When ordered Cs0.5Rb0.5KZnO2 in #38 is calculated with rMS-RPBEl, the heat of formation is -1.15 eV atom⁻¹.
We ran r²SCAN on IrPt2Al2 in P-3m1 (at 5 GPa) and found that its density of states within about 0.2 eV of the Fermi energy is 0.223 states/eV per atom.
We ran HSE on NbAl in #227 (on the lattice of WAl) (remark: doubtful) and found that its mean magnitude of the group velocity on the Fermi surface is 6.019 10⁵ m/s.
When Al5InAs6 in #162 (-1% uniaxial strain along [1-100]) is calculated with r²SCAN, the lowest Γ-point phonon frequency excluding acoustic modes (imaginary reported as negative) is 49.95 cm⁻¹.
We ran DFT-LDA on ZrSe5 in #63 (remark: doubtful: it includes the strain energy of another functional's geometry) and found that its heat of formation is -0.70 eV atom⁻¹.
When In3GaS4Te2 in Cm is calculated with GGA-PBEsol, the heat of formation is -0.42 eV atom⁻¹.
When SnPbGe2 in #26 (+1.6% biaxial strain in the (001) plane) is calculated with GGA-PBEsol, the lowest Γ-point phonon frequency excluding acoustic modes (imaginary reported as negative) is 25.40 cm⁻¹.
We ran r²SCAN on LaNi2Mg in #166 and found that its e-ph resistivity at 300 K (I ∥ ab) is 24.67 uOhm cm, its c-axis electron-phonon resistivity at 300 K is 61.32 uOhm cm, its electron-phonon interaction constant lambda is 0.379 and its electron mean free path (EMFP) at 300 K is 5.102 nm.
When Mo2Ru3Ni in #156 (+1.5% shear strain between [11-20] and [1-100]) is calculated with GGA-PBEsol (remark: without LO-TO splitting), the highest Γ-point phonon frequency is 257 cm⁻¹.
When GdSc3In2N6 in #156 is calculated with HSE, the electron effective mass m* is 0.36 m_e.
When MgZn2O3 in #139 is calculated with WC, the computed energy band gap is 1.54 eV. As measured, MgZn2O3 (alloy, P63mc) has a band gap of 3.99 eV (film, optical transmission).
We ran HSE on KHg2InSe4 in I222 (remark: without LO-TO splitting) and found that its highest Γ-point phonon frequency is 245 cm⁻¹.
We ran GGA-PBEsol on CaAl2Sb2 in #166 and found that its lowest Γ-point phonon frequency excluding acoustic modes (imaginary reported as negative) is 66.17 cm⁻¹.
We ran r2SCAN+D3(BJ) on CuNCO in #11 and found that its Cu-site bond length averaged over the 2 nearest neighbours is 1.856 angstrom.
When Fe2Pt3Co in #12 is calculated with r²SCAN, the volume is 13.8 A^3/atom.
When Cs2LiAg3F6 in #5 (on the lattice of Cs2Na3LiF6) is calculated with GGA-PBEsol (remark: without LO-TO splitting), the highest Γ-point phonon frequency is 480 cm⁻¹.
When Ti3Mo3C4N2 in #99 is calculated with r²SCAN, the density is 6.981 g cm⁻³, the average nearest-neighbor distance is 2.122 angstrom, the a is 3.052 angstrom, the length of lattice vector c is 12.96 angstrom and the Mo-site bond length averaged over the 6 nearest neighbours is 2.160 angstrom.
When BaInAlTe4 in P4/nbm is calculated with r²SCAN, the computed energy band gap is 1.32 eV.
When TiAlC2 in #156 (on the lattice of WAlC2) is calculated with LAK, the density of states within about 0.2 eV of the Fermi energy is 0.567 states/eV per atom, the mean magnitude of the group velocity on the Fermi surface is 1.240 10⁵ m/s, the spin polarization ratio near the Fermi energy is -99.77 % and the largest local spin magnetic moment μ_spin is 0.325 μ_B.
We ran GGA-PBEsol on CuInSiS4 in #82 (+0.5% biaxial strain in the (001) plane) and found that its static k value is 10.1.
When CdB2GeO6 in #148 is calculated with r²SCAN (remark: without LO-TO splitting), the highest Γ-point phonon frequency is 1246 cm⁻¹.
When In3Al3PAs5 in #156 is calculated with HSE, the electron effective mass m* is 0.10 m_e.
When LaZnN in P42/mmc is calculated with optB88-vdW, the density of states within about 0.2 eV of the Fermi energy is 0.579 states/eV per atom.
We ran HSE on Sr2CuAg in #123 and found that its elastic-constant Debye temperature T_D is 182.2 K.